Task: estimate the r2SCAN meta-GGA result for ScAuTe2 (space group R-3m) (on the lattice of ScInTe2).
Answer: density of states within about 0.2 eV of the Fermi level 0.206 states/eV per atom, mean Fermi velocity 3.239 10⁵ m/s, elastic constant C11 32.44 GPa, elastic constant C12 32.70 GPa, elastic constant C13 6.84 GPa and elastic constant C33 29.52 GPa

Q: What does r2SCAN meta-GGA give for Zr5Si4 (space group R-3m) (+1.5% biaxial strain in the (0001) plane)?
A: The lattice constant a is 4.021 Å, the lattice constant c is 39.45 Å, the density is 5.127 g/cm³, the mean distance to the nearest neighbour is 2.669 Å, the shortest distance from Si to its first shell of neighbours is 2.613 Å and the longest distance from Si to its first shell of neighbours is 2.771 Å.
In experiments on unstrained Zr5Si4 (P41212), the density is 5.682 g/cm³ (X-ray).

Q: What does HSE06 hybrid DFT give for Mo4Pt5Pd (space group P4/mmm)?
A: The volume is 14.9 Å³/atom.

Q: What does r2SCAN meta-GGA give for Ba2PtHgN (space group P4/mmm)?
A: The density is 8.574 g/cm³, the mean distance to the nearest neighbour is 2.645 Å, the lattice constant a is 5.872 Å, the lattice constant c is 3.845 Å and the mean distance from the Pt site to its 2 nearest neighbours is 1.922 Å.

Q: What does LAK give for HfTiAg (space group P4/mmm) (remark: doubtful: it includes the strain energy of another functional's geometry)?
A: The energy relative to the I4mm structure is 4.70 meV/atom.

Task: estimate the OFR2 result for AuCd-type NbPt (+3.6% shear strain between [010] and [001]).
Answer: density of states within about 0.2 eV of the Fermi level 0.864 states/eV per atom, mean Fermi velocity 4.022 10⁵ m/s, energy relative to the unstrained cell 4.819 meV/atom and shear stress 2.684 GPa

Q: What does WC give for TiPt2Al4 (space group R-3m)?
A: The net moment is 0.10 μB/atom.

Task: estimate the LAK result for Y4SnGeSe2 (space group P2/m).
Answer: energy of formation -1.37 eV/atom

Q: What does HSEsol give for Te (space group P41)?
A: The theoretical band gap is 0.57 eV.
In experiments on Te (P3121), the band gap is 0.34 eV (298 K).

Task: estimate the PBEsol+SOC result for Ir7Co (space group Fm-3m).
Answer: density of states within about 0.2 eV of the Fermi level 1.158 states/eV per atom, largest spin moment on one atom 0.854 μB and largest orbital moment on one atom, in size 0.059 μB

Q: What does HSE06 hybrid DFT give for ordered Ba0.5Sr0.5O2 (space group C2/m) (at 12 GPa)?
A: The theoretical smallest direct gap is 4.131 eV and the median energy of the optical transitions is 12.07 eV.

Q: What does BEEF-vdW give for sodium hydrogen selenide (space group P2_1/m) (remark: doubtful)?
A: The hole mass (harmonic mean over directions) is 0.696 m_e.

Q: What does HSE06 hybrid DFT give for AuAgPd2In2 (space group P3m1) (remark: doubtful: it includes the strain energy of another functional's geometry)?
A: The energy of formation is -0.44 eV/atom.

Task: estimate the WC result for fcc copper (+3% uniaxial strain along [001]).
Answer: density of states within about 0.2 eV of the Fermi level 0.294 states/eV per atom and mean Fermi velocity 11.14 10⁵ m/s

Task: estimate the MACE-MPA-0 (machine-learned potential) result for MnNi5 (space group C2/m).
Answer: bulk modulus 178 GPa

Task: estimate the PBEsol+SOC result for wolframite-type nickel molybdate (space group P2/c) (spins up-up-down).
Answer: largest spin moment on one atom 1.402 μB, largest orbital moment on one atom, in size 0.132 μB and energy relative to the parallel start -41.68 meV per Ni atom
As measured, NiMoO4 (C2/m) has an ordered moment of 1.45 μB (for Ni, 1.5 K, neutron powder diffraction).

Q: What does r2SCAN+rVV10 give for FeV2TeO5 (space group Cm) (remark: doubtful: it includes the strain energy of another functional's geometry)?
A: The energy of formation is -1.79 eV/atom.

Task: estimate the DFT (PBEsol) result for SnSiC4As8 (space group P-43m).
Answer: volume 76.6 Å³/atom

Task: estimate the DFT (PBEsol) result for BaTeBr6 (space group C2/m).
Answer: hole mass (harmonic mean over directions) 0.296 m_e

Q: What does RS-DDH give for C7H11NO5 (space group P-1) (+2% uniaxial strain along [010], other dimensions held)?
A: The theoretical band gap is 5.59 eV.

Q: What does r2SCAN meta-GGA give for Ni5Sn (space group Cmmm) (+1% biaxial strain in the (001) plane)?
A: The volume is 11.9 Å³/atom.

Task: estimate the WC result for Ag2Zn5Al (space group Pbam) (remark: doubtful: it includes the strain energy of another functional's geometry).
Answer: energy of formation -0.04 eV/atom

Task: estimate the TASK result for Sr2NiO2Cl2 (space group I4/mmm) (spins ferromagnetic).
Answer: theoretical band gap 0.00 eV

Q: What does HSE06+D3 give for InSiTe3 (space group P-31m) (+1% biaxial strain in the (0001) plane)?
A: The theoretical smallest direct gap is 1.318 eV, the energy relative to the unstrained cell is 1.871 meV/atom and the mean in-plane stress, positive in tension is 0.946 GPa.

Q: What does r2SCAN meta-GGA give for Ir3B2 (space group Imma)?
A: The volume is 11.8 Å³/atom.

Task: estimate the PBEsol+D3(BJ) result for Cu2CdGeS3Se (space group Cm) (remark: doubtful: it includes the strain energy of another functional's geometry).
Answer: energy of formation -0.39 eV/atom

Q: What does MACE-MPA-0 (machine-learned potential) give for In2AlSb3 (space group I4/mmm)?
A: The volume is 27.1 Å³/atom.

Task: estimate the DFT (PBEsol) result for Mg3Hg3S4Se2 (space group P3m1).
Answer: energy of formation -0.74 eV/atom

Task: estimate the mBEEF result for Mn2Rh5Cu (space group I4/mmm) (remark: not the ground state).
Answer: density of states within about 0.4 eV of the Fermi level 1.026 states/eV per atom, spin polarisation near the Fermi level -6.72 % and largest spin moment on one atom 3.711 μB

Task: estimate the PET-OMat-S (machine-learned potential) result for FeCoPd (space group Pnma) (remark: without LO-TO splitting).
Answer: top optical phonon 263 cm-1

Q: What does DFT (PBEsol) give for CdZn2Bi2 (space group P-3m1)?
A: The volume is 25.3 Å³/atom.

Q: What does HSE06 hybrid DFT give for CsTlF2 (space group Amm2) (on the lattice of RbTlF2)?
A: The mean distance to the nearest neighbour is 2.601 Å and the mean distance from the Cs site to its 5 nearest neighbours is 2.877 Å.